DFT results

| compound | symmetry | measured | functional | result |
|---|---|---|---|---|
| orthorhombic MgAlVO4 | Imma | - | r2SCAN+U | NN Al–O separation 1.79 Å; NN V–O separation 1.98 Å; NN Mg–O separation 2.05 Å |
| cubic SrMg2 | Fd-3m | - | r²SCAN | Drude plasma energy ħΩ_p 4.43 eV; rms electron group velocity at E_F 5.34 ×10⁵ m/s; electrical resistivity times electron MFP 15.3 ×10⁻¹⁶ Ω m² |
| monoclinic Rb3Sr2PaTe6 | C2/m | - | r2SCAN with spin–orbit coupling | valence-band spin splitting Δ_v 0.00 meV; spin-splitting parameter α of the valence band 0.00 eV Å; conduction-band spin splitting 0.00 meV; coefficient α of the linear-in-k spin splitting in the conduction band 0.00 eV Å |
| tetragonal Pd4Au3Ge | I4/mmm | - | r²SCAN | worst-axis resistivity scaling figure of merit ρ_0 × λ 12.8 ×10⁻¹⁶ Ω m² |
| rhombohedral YHBrCl | R3m | - | r2SCAN+rVV10 | Cl 3p-band center vs. VBM (occupied states) -2.61 eV |
| cubic Ta2WMo | Fm-3m | - | r²SCAN | σ_abs/V for a small spherical nanoparticle in water at λ = 400–700 nm 14 μm²/μm³; σ_abs/V for a small spherical nanoparticle in water at λ = 700–1350 nm 4.3 μm²/μm³ |
| Y2Zr2O5Se2 | I4/mmm | - | r²SCAN | C11 226 GPa; C12 66.3 GPa; C13 85.8 GPa; C33 171 GPa; C44 34.1 GPa; C66 84.3 GPa |
| triclinic Rb3Pr3P4S16 | P-1 | - | r2SCAN+rVV10 shifted to the HSE06 gap | refractive index n at 42° from [010] (λ = 589 nm) 2.19; 589 nm refractive index for polarization 35° off the c-axis 2.27; refractive index for 589 nm light polarised at an angle of 5° to the a-axis 2.28 |
| monoclinic LaNd5N6 | C2/m | - | r²SCAN | atomic volume 17.4 Å^3/atom |
| KLiBeF4 | P63 | - | r2SCAN shifted to the HSE06 gap | lowest photon energy with direct absorption coefficient α_dir ≥ 1 μm⁻¹ 9.65 eV; calculated offset of the absorption onset above the band gap 0.43 eV; lowest photon energy with direct absorption coefficient α_dir ≥ 10 μm⁻¹ 10.25 eV; direct-transition absorption coefficient α(589 nm) 0.00 per μm; η_max of an ideal 0.5 μm thick solar cell (direct transitions only) 0.0 % |
| monoclinic Rb2LaPuTe4 | P2/m | - | HSE06 | calculated E_gap 1.74 eV |
| orthorhombic Cd2(SeO3)F2 | Pnma | volume = 14.76 Å³/atom (153 K, diffraction) | r²SCAN | atomic volume 15.0 Å^3/atom |
| trigonal PdPtAu | P3m1 | - | r²SCAN | absolute local spin moment on Pd including SOC 0.00 μ_B; net spin moment μ_S from a spin-orbit calculation 0.00 μB per formula unit |
| triclinic RbMnThS4 | P-1 | - | r2SCAN+rVV10 | density of states effective mass for electrons 4.3 m0; effective DOS N_c (T = 300 K) 2.2e+20 cm⁻³; separation between the lowest conduction band and the next one of the same spin 0.02 eV; hole eff. mass 6.6 m0; hole DOS effective mass 7.0 m0; valence-band effective DOS at 300 K 4.6e+20 cm⁻³ |
| Fr3PaSe4 | Cmmm | - | r2SCAN+rVV10 | average volume of francium atoms by Bader partitioning 45.6 Å^3; average volume of protactinium atoms by Bader partitioning 21.1 Å^3; average volume of selenium atoms by Bader partitioning 40.5 Å^3 |
| trigonal CsFe(SeO4)2 | P-3m1 | - | r2SCAN+U | CBM effective mass 3.00 m0 |